Simulation summary

| Compound | Space group | Functional | Formation energy [eV/atom] | lab value |
|---|---|---|---|---|
| PbNd3Sn3TaO14 | P3121 | r2SCAN | -2.71 | - |
| KAgSe | Cmcm | r2SCAN+rVV10 | -0.77 | - |
| Cu1 O3 Rb3 | P2₁/c, #14 | r2SCAN+U | -1.18 | - |
| Ag3 Li2 O6 Re1 | C2/m, #12 | HSE06 | -1.13 | - |
| Se1 Sn1 Te2 Tl4 | I4/mcm, #140 | r2SCAN+rVV10 | -0.34 | - |
| Ba2 I1 P1 | R3̄m, #166 | r2SCAN+rVV10 | -1.71 | - |
| B2 Ta3 | P4/mbm, #127 | r2SCAN | -0.74 | - |
| Co3 I2 Te4 | P3̄m1, #164 | r2SCAN+D4 | -0.12 | - |
| M'-yttrium tantalate | - | r2SCANh | -3.58 | formation enthalpy -2067 kJ/mol (M' monoclinic, powder, 298 K, oxide melt solution calorimetry with literature oxide enthalpies) |
| TlSe | Fm-3m | r2SCAN | -0.33 | TlSe (α, I4/mcm): formation enthalpy -61 kJ/mol (298.15 K, electrochemical cell) |
| KAsS2 | C2/c | r2SCAN+rVV10 | -0.74 | - |
| Ba3 Ir2 O9 | R3m, #160 | r2SCAN | -1.90 | - |
| Lu2 S4 Zn1 | P3̄m1, #164 | r2SCAN+rVV10 | -1.92 | - |
| Bi1 Sc5 Se4 | Immm, #71 | r2SCAN | -1.58 | - |
| La₃Al₅O₁₂ garnet | - | HSE06 | -3.31 | - |
| B4 Ir2 Rh3 Sr2 | Cmmm, #65 | r2SCAN | -0.64 | - |
| Cu3 Ta1 | P4/mmm, #123 | r2SCAN | 0.05 | - |
| CoMn2GeTe2 | P63/mmc | r2SCAN | -0.32 | - |
| MgZn2Sb2 | P-3m1 | r2SCAN | -0.19 | - |
| Pd3 Se4 Zn1 | P4̄3n, #218 | r2SCAN | -0.48 | - |
| Os1 P1 Ti1 | P6̄2m, #189 | r2SCAN+rVV10 | -0.92 | - |
| Ca7 N15 Ta5 Ti3 | P2/m, #10 | r2SCAN | -1.52 | - |
| NaLa2Y | R-3m | r2SCAN | 0.06 | - |
| TeSe4 | Cc | r2SCAN+D4 | 0.10 | - |
| Ca1 O3 Sc2 | Immm, #71 | r2SCAN | -3.10 | - |
| Li3 O16 Sb8 Ta1 | C222, #21 | r2SCAN+rVV10 | -1.80 | - |
| MAX-phase Zr₂InN | - | r2SCAN+rVV10 | -1.27 | - |
| Be2 S3 Zn1 | Fdd2, #43 | r2SCAN+rVV10 | -1.14 | - |
| Ga1 Ge1 N3 Zn1 | C222₁, #20 | r2SCAN | -0.41 | - |
| ReB2-type ruthenium diboride | - | optB86b-vdW | -0.27 | - |
| ZnIn2GeN4 | I-42m | r2SCAN+rVV10 | -0.23 | - |
| α-boron oxide | - | r2SCAN | -2.54 | formation enthalpy -1273.5 kJ/mol (hexagonal, 298 K) |